| formula | symmetry | system | functional | remark | result | experimental value |
|---|---|---|---|---|---|---|
| ScTe | P4/nmm | (110)-oriented surface, 14.1 Å film | DFT (PBEsol) | - | surface energy 0.48 J/m2 | - |
| Ga2Si2O7 | C2/m | neutral Si-on-Ga antisite, 33-atom cell, from the pure elements | rev-vdW-DF2 | doubtful: it includes the strain energy of another functional's geometry | formation energy -0.15 eV | - |
| Na2MgC2O6 | R-3 | Ga substituting for C, 1 in 8 | optB88-vdW | doubtful: it includes the strain energy of another functional's geometry | substitution energy 2.82 eV | - |
| La2AgCu3Al4 | P-4m2 | - | HISS | - | density of states within about 0.4 eV of the Fermi level 0.488 states/eV per atom | - |
| RhSeI | P21/m | - | DFT (LDA) | doubtful: it relaxed to a cell whose proportions differ from the given one's by over 8% | hole mass (harmonic mean over directions) 0.837 m_e | - |
| Y7Ga3N2 | P2/m | Cd replacing Ga (16-fold site), 1 in 6 | SG4 | doubtful: it includes the strain energy of another functional's geometry | substitution energy 0.51 eV | - |
| Pb4Se3Te | I4/mmm | neutral Te self-interstitial, 32-atom cell, from the pure elements | mBEEF | doubtful: it includes the strain energy of another functional's geometry | formation energy 2.03 eV | - |
| Na2ZrTeO6 | R-3 | vanadium replacing Zr, 1 in 4 | PBEsol+SOC | - | net spin moment of the cell 1 μB; largest spin moment on one atom 0.947 μB; largest orbital moment on one atom, in size 0.242 μB | - |
| MgTi2Ir2Co2Al | P-4m2 | neutral Co on the Mg site, 32-atom cell, from the pure elements | SevenNet-l3i5 (machine-learned potential) | - | formation energy 1.24 eV | - |
| AgNCO | Cmcm | - | r2SCAN+rVV10 | - | lattice constant b 10.99 Å; lattice constant c 5.843 Å | a = 3.88, b = 10.752, c = 5.804 Å (crystal structure redetermination, on the paper's own axes) |
| H4MnAs3NS6 | R3 | P replacing N, 1 in 4 | DFT (r2SCAN) | - | lattice constant a 9.335 Å; lattice constant c 11.15 Å; mean distance from the doped site to its 4 nearest neighbours 1.411 Å; change in volume per atom 1.907 % | - |
| thortveitite-type Ca2As2O7 | - | (110)-oriented surface, 16.6 Å film | HISS | doubtful: the cells may differ in a second way, such as a distortion that only some of them made, so their differences needn't come from the stated change | electron affinity 1.83 eV | - |
| Y8GaGe3Te4 | R-3m | Sn replacing Ge, 1 in 6 | BEEF-vdW | - | density of states within about 0.4 eV of the Fermi level 0.446 states/eV per atom | - |
| In2AlAs2Sb | I-4m2 | - | PET-OMat-S (machine-learned potential) | - | shear modulus (Hill average) 24.29 GPa; Young's modulus (Hill average) 62.58 GPa; elastic constant C11 86.16 GPa; elastic constant C12 24.20 GPa; elastic constant C13 38.33 GPa; elastic constant C33 68.84 GPa | - |
| HfSn3Se8 | P-1 | P replacing Se (site 1 of 4), 1 in 16 | DFT (LDA) | doubtful: it includes the strain energy of another functional's geometry | substitution energy 1.89 eV | - |
| SrBiO3 | C2/c | As replacing Bi (site 2 of 2), 1 in 8 | DFT (r2SCAN) | - | lattice constant a 10.23 Å; lattice constant b 5.972 Å; lattice constant c 10.47 Å; mean distance from the doped site to its 6 nearest neighbours 1.876 Å; change in volume per atom -3.229 % | - |
| Mg2ZrRh | I4/mmm | - | r2SCAN+SOC | - | density of states within about 0.2 eV of the Fermi level 0.491 states/eV per atom | - |
| ScAgTiS4 | Imma | - | hybrid DFT (HSE06) | - | calculated widest gap near the Fermi level 0.692 eV; calculated gap between filled and empty levels 0.692 eV | - |
| K2NaIrCl6 | I4/m | I substituting for Cl (2-fold site), 1 in 18 | DFT (r2SCAN) | - | substitution energy 0.98 eV | - |
| L12 PtNi3 | Pm-3m | Ca replacing Pt, 1 in 8 | PBEsol+DMFT | - | largest lasting moment of a d shell in the paramagnet 0.318 μB; largest instantaneous moment of a d shell 1.049 μB | - |
| CdZnS2 | I-42d | (110)-oriented surface, 7.9 Å film | DFT (PBEsol) | - | ionization potential 6.03 eV | - |
| MnFe2Ni3 | C2/m | (100)-oriented surface, 11.1 Å film | DFT (PBEsol) | doubtful | density of states within about 0.2 eV of the Fermi level 1.381 states/eV per atom | - |
| β-Nb2C | - | - | rVV10 | - | density of states within about 0.4 eV of the Fermi level 0.492 states/eV per atom | - |
| SrLaAgSeTe2 | Cmcm | - | DFT (PBEsol) | - | calculated widest gap near the Fermi level 0.964 eV; calculated gap between filled and empty levels 0.964 eV | - |